Simulation summary

Task: estimate the r2SCAN+D3(BJ) result for magnesium tantalum nitride (MgTaN$_{2}$) (space group R$\bar{3}$m).
Answer: volume 10 Å³/atom

Q: What does HSEsol give for zirconium niobium tungsten germanide (ZrNbW$_{2}$Ge$_{2}$) (space group P4mm)?
A: The volume is 17 Å³/atom.

Task: estimate the PET-MAD-S 1.6 (machine-learned potential) result for cadmium titanium oxide (CdTiO$_{3}$) (space group Pnma).
Answer: volume 11 Å³/atom
In the lab, CdTiO3 (Pna21) shows a volume of 11.03 Å³/atom (diffraction).

Task: estimate the r2SCAN+rVV10 result for gallium sulfide (GaS) (space group R$\bar{3}$m) (-0.5% uniaxial strain along [0001]).
Answer: volume 22 Å³/atom
When unstrained GaS (P63/mmc) is measured, the volume is 21.57 Å³/atom (diffraction).

Q: What does r2SCAN meta-GGA give for LiLuPdSn intermetallic (space group F$\bar{4}$3m)?
A: The volume is 18 Å³/atom.

Q: What does optB88-vdW give for calcium titanium oxide (CaTiO$_{3}$) (space group R3c)?
A: The volume is 11 Å³/atom.
Experiment gives CaTiO3 (Pnma) a volume of 11.17 Å³/atom (298 K, diffraction).

Q: What does BEEF-vdW give for hafnium tin telluride (HfSnTe4) (space group C2/m, #12)?
A: The volume is 34 Å³/atom.

Q: What does SCAN+rVV10 give for BaAg2SnS2Te2 (space group C2)?
A: The volume is 29 Å³/atom.